HSE06+D3 gives MgAl₂SnO₆ (P3̄m1, #164) a theoretical smallest valence-to-conduction band gap at the same k-point of 1.652 eV, an isotropic shear modulus μ (Hill approximation) of 57.88 GPa, an isotropic Young's modulus in the Voigt–Reuss–Hill (VRH) scheme of 140.8 GPa, a second-order elastic constant C11 of 323.2 GPa, a second-order elastic constant C12 of 107.1 GPa and a second-order elastic constant C13 of 33.54 GPa.
WC gives Zr₄PtCu (I422, #97) (-1% biaxial strain in the (100) plane) a DOS within ~0.2 eV of EF of 1.131 states/eV per atom.
r2SCAN gives Si5Ge6C (P3m1) (+1.5% uniaxial strain along [0001], other dimensions held) an E_strain of 2.785 meV/atom and a tension-positive uniaxial stress of 3.010 GPa.
r2SCAN gives ordered Zn₀.₅Cd₀.₅Te (P4̄m2, #115) (+3% uniaxial strain along [110]) a mean atomic volume of 32 A^3/atom.
r²SCAN+rVV10 gives SrNi₂GaAl (I4̄m2, #119) a DOS within ~0.2 eV of EF of 0.611 states/eV per atom.
LDA (VWN) predicts that HfAuB₄ (P6/mmm, #191) has a DOS within ~0.2 eV of EF of 0.347 states/eV per atom.
r²SCAN+D3(BJ) gives urea phase I (CH₄N₂O) a lowest q = 0 optical phonon frequency ν_opt (minus sign if imaginary) of 48.29 cm^-1.
HSE06 predicts that YNiAg (Pmma, #51) has a DOS within ~0.2 eV of EF of 0.560 states/eV per atom.
LDA gives USbTe (P4/nmm, #129) a DOS within ~0.2 eV of EF of 2.649 states/eV per atom, a degree of spin polarisation around EF of 88.67 % and a maximum local spin moment of 2.231 μ_B. Experimentally, it has an ordered moment of 1.93 μB (tetragonal P4/nmm, single crystal, for U, magnetization).
r2SCAN gives Be2CuScTe4 (Aem2) a mean atomic volume of 27 A^3/atom.
r2SCAN predicts that Al5Ga3As8 (Pmm2) has a mass per unit volume of 4.289 g/cm3, an average nearest-neighbour interatomic distance of 2.455 Å, an a-axis lattice constant of 4.013 Å, a cell parameter along the b axis of 8.027 Å, a cell parameter along the c axis of 11.34 Å and an average nearest-neighbor distance at the 4-coordinate Al site of 2.455 Å.
WC gives As₃Se₃O (P6₃/m, #176) (remark: doubtful: it includes the strain energy of another functional's geometry) a heat of formation of -0.2 eV/atom.
r2SCAN gives La₄FeCuCo₂Ge₈ (Cm, #8) (at 2.5 GPa) a longest Ge bond length in the first coordination shell of 2.577 Å and a relative volume change of -2.381 %.
r2SCAN gives HgZnSeTe (Pmn2₁, #31) (-0.5% uniaxial strain along [100]) an E_strain of 0.118 meV/atom and a tension-positive uniaxial stress of -0.236 GPa.
MS1 predicts that CeIrGe₃ (I4mm, #107) has a DOS within ~0.2 eV of EF of 0.388 states/eV per atom, a degree of spin polarisation around EF of 25.67 % and a maximum local spin moment of 0.858 μ_B. When it is measured, the ordered moment is 0.62 μB (for Ce, 1.5 K, powder neutron diffraction).
r²SCAN+rVV10 gives Ge₂Te₃ (P3̄1m, #162) (+1% uniaxial strain along [0001]) a mean lateral strain ε_lat of -0.139 %.